| Formula | Symmetry | Functional | Remark | Result | measured |
|---|---|---|---|---|---|
| Pb2PtO4 | Pbam | r²SCAN | - | cell volume per atom 16.5 Å³ per atom | volume 16.30 Å³/atom (diffraction) |
| monoclinic Ni2Pt intermetallic | C2/m | r²SCAN | - | DOS at E_F with SOC 1.22 per eV per atom; atomization energy per atom with SOC 4.85 eV atom⁻¹ | - |
| rhombohedral rubidium holmium uranium sulfide Rb3Ho3US8 | R-3m | HSE | 4f levels left out | theoretical smallest direct band-gap energy E_g,dir 2.75 eV | - |
| orthorhombic CdH2SCl2 | Cmc2_1 | r²SCAN+rVV10 | - | cell volume per atom 18.9 Å³ per atom | - |